How well do first-principles methods describe Th (Fm-3m)?

Debye temperature
- calculated, r2SCAN, from the elastic constants: 189 K
- calculated, r²SCAN: 192 K
- measured: 163 K (fcc)

Grüneisen parameter at 300 K
- calculated, r2SCAN, quasi-harmonic to first order: 1.47
- measured: 1.26
- measured: 1.3 (from cV/beta extrapolated to 0 K)
- measured: 1.12

Lattice constant a
- calculated, r²SCAN: 5.04 Å
- measured: 5.08 Å (fcc)

Resistivity at 300 K
- calculated, PBEsol+SOC: 11 μΩ cm
- calculated, r²SCAN: 13 μΩ cm
- measured: 13 μΩ cm (fcc)
- measured: 15.2 μΩ cm (fcc, 295 K)
- measured: 15 μΩ cm (fcc, 300 K)

C44
- calculated, r²SCAN: 59.8 GPa
- calculated, PET-MAD-S 1.6 (machine-learned potential): 45.25 GPa
- measured: 45.5 GPa (single crystal, 298 K)
- measured: 47.8 GPa (single crystal, 298 K, adiabatic)
- measured: 46.63 GPa (α, fcc, single crystal, 240 K)

Band gap
- calculated, r2SCAN+SOC: 0.00 eV
- calculated, r2SCAN+rVV10: 0.00 eV
- calculated, PBE: 0.00 eV
- calculated, optB88-vdW: 0.00 eV
- calculated, LDA: 0.00 eV
- calculated, r2SCAN+D4: 0.00 eV
- calculated, PBEsol: 0.00 eV
- calculated, r²SCAN: 0.00 eV
- calculated, WC: 0.00 eV
- calculated, TPSS: 0.00 eV
- measured: 0 eV (a metal, no gap)

Thermal expansion at 300 K
- calculated, r2SCAN, quasi-harmonic to first order: 12 10⁻⁶/K
- calculated, r²SCAN: 12.5 10⁻⁶/K
- measured: 12.5 10⁻⁶/K (fcc, 298 to 1273 K)
- measured: 11.4 10⁻⁶/K (333 to 373 K)
- measured: 11 10⁻⁶/K (α (fcc), 293 to 473 K)